formula	symmetry	case	method	remark	work function [eV]	experiment
Ba2IrAuGe (110) surface	P4/nmm	8.7 Å thick	PBEsol	-	2.69	-
Rh8Ni	I4/mmm	(001) surface, 3.8 Å film	PBEsol	-	5.33	-
Ti2NbGe2 (100) surface	P4/mbm	13.6 Å thick	LDA	-	4.37	-
Zr4Sb2AsP (11-20) surface	P-3m1	9.6 Å thick	HSEsol	-	4.04	-
Fe5Sn (10-10) surface	P-3m1	7.1 Å thick	r2SCAN	-	4.04	-
Zr6CN2 (10-10) surface	P-31m	14.7 Å thick	r2SCAN	-	3.05	-
ScZr5Rh6	Cmmm	(010) surface, 20.7 Å film	r2SCAN	-	3.91	-
iridium monosilicide (IrSi)	P21/c	(100) face, 12.6 Å thick	r2SCAN+rVV10	-	5.14	IrSi (Pnma): work function 5.08 eV (photoemission in UHV)
YScRuAg (110) surface	P4mm	4.7 Å thick	optB88-vdW	-	3.06	-
Ni3Bi2Te2	C2/m	(110) surface, 11.3 Å film	r2SCAN	-	4.44	-
AuIn2SnBi	P3m1	(11-20) surface, 4.5 Å film	r2SCAN	doubtful	4.12	-
In8Al	-	(100) film, about 10 Å thick, with Cd for the outermost In	HSE06	doubtful	3.85	-
Nb3Ru (001) surface	Cmcm	6.8 Å thick	HSE06	-	4.49	-
Rh2AgSi (110) surface	P4/mmm	8.1 Å thick	optB86b-vdW	-	5.02	-
Mg3La4Ge (110) surface	P4/mmm	8.3 Å thick	PBEsol	-	3.29	-
RhGaSe3	-	Zn substituting for Ga in a sheet, 1 in 4	vdW-DF2	doubtful	5.61	-
Hf2TaSSe5	-	sheet	r2SCAN+D3(BJ)+SOC	-	4.93	-
HfZrVS6	R3	sheet, 2 layers	rVV10	-	6.05	-
Hf3Ti2In3 (10-10) surface	P63/mcm	14.2 Å thick	r2SCAN+SOC	-	4.62	-
Sr2Pt3Zn6	-	(10-10)-oriented slab, ~13 Å thick, indexed on the ordered crystal's axes	r2SCAN	-	3.31	-
CrPdAs (010) surface	Pnma	5.7 Å thick	HSE06	-	4.60	-
La2NiGa6	Fm-3m	(111) surface, 20.4 Å film	HSE06	-	3.97	-
ScZrRh2 (110) surface	Fm-3m	6.8 Å thick	HSE06	-	4.11	-
MgHf2Zr	P4mm	(110) surface, 10.9 Å film	r2SCAN+SOC	-	3.80	-